With CHGNet 0.3.0 (machine-learned potential), we obtain for MnGaGe [P4/nmm] (remark: doubtful: it relaxed to a cell whose proportions differ from the given one's by over 8%) a volume of 15.6 Å³ per atom.
With PBEsol, we obtain for double perovskite strontium iron molybdenum oxide [I4/mmm] a volume of 12.2 Å³ per atom. Experimentally, Sr2FeMoO6 (I4/mmm) has a volume of 12.28 Å³/atom (diffraction).
With PET-OMat-S (machine-learned potential), we obtain for NbRhCu2Ni2 [Imm2] a volume of 12.6 Å³ per atom.
Calculations on La2PdAuAg4 [P1] (P1 order with 67% unlike pairs) with PBEsol yield a volume of 20.6 Å³ per atom.
Calculations on CaMnAu2 [Fm-3m] with WC yield a volume of 19.2 Å³ per atom.
Calculations on ordered LaInSe0.5S2.5 [Cm] with PET-OMat-S+D3(BJ) (machine-learned potential) yield a volume of 27.0 Å³ per atom.
Calculations on BaV4O6 [P4/mmm] with r2SCAN yield a volume of 10.9 Å³ per atom.
Calculations on Mo7Ru [Im-3m] with r2SCAN yield a volume of 15.5 Å³ per atom.
Calculations on Li2ThBi2 [P-3m1] (pressure: 2 GPa) with PBEsol yield a volume of 26.3 Å³ per atom.
With PBEsol, we obtain for MnAg3Se4 [I-42m] (no spin) a volume of 23.5 Å³ per atom.
Calculations on AuSbSe [C2/m] with r2SCAN yield a volume of 25.9 Å³ per atom.
Calculations on Ta5Ti3 [Im-3m] with PBEsol yield a volume of 17.1 Å³ per atom.
Calculations on BaCd3O4 [Cmmm] with r2SCAN yield a volume of 18.0 Å³ per atom.
Calculations on H2CdF4 [C2/m] (pressure: 7.5 GPa) with PET-OMAD-S (machine-learned potential) yield a volume of 9.3 Å³ per atom.
With WC, we obtain for TaTi [P4/nmm] (under biaxial strain of +3% in the (100) plane) a volume of 17.6 Å³ per atom.
With r2SCAN, we obtain for beta-silver aluminium oxide (under biaxial strain of +0.5% in the (001) plane) a volume of 12.8 Å³ per atom. When unstrained AgAlO2 (Pna21) is measured, the volume is 12.73 Å³/atom (diffraction).